{"compound": "ordered W0.25Mo0.75Te2", "space_group": "P-6m2", "system": "vanadium substituting for Mo (site 2 of 2), substitution level 1/9", "method": "rev-vdW-DF2", "length of lattice vector a [angstrom]": 3.542, "length of lattice vector c [angstrom]": 27.93, "average distance from the dopant site to its 6 nearest neighbors [angstrom]": 2.693, "change in cell volume per atom [%]": -0.450}
{"compound": "FeO6Sr2Ti", "space_group": "Fm-3m", "method": "r2SCAN meta-GGA", "length of lattice vector a [angstrom]": 7.743}
{"compound": "spinel Co2CuS4", "system": "P substituting for S (P_S), dopant: P, 12.5%", "method": "DFT (PBE)", "length of lattice vector a [angstrom]": 9.463, "average distance from the dopant site to its 4 nearest neighbors [angstrom]": 2.264, "change in cell volume per atom [%]": -0.318}
{"compound": "SrZn2Sb2", "space_group": "P-3m1", "method": "DFT (PBEsol)", "length of lattice vector a [angstrom]": 4.481, "length of lattice vector c [angstrom]": 7.609, "experiment": "a = 4.5, c = 7.716 Å (diffraction)"}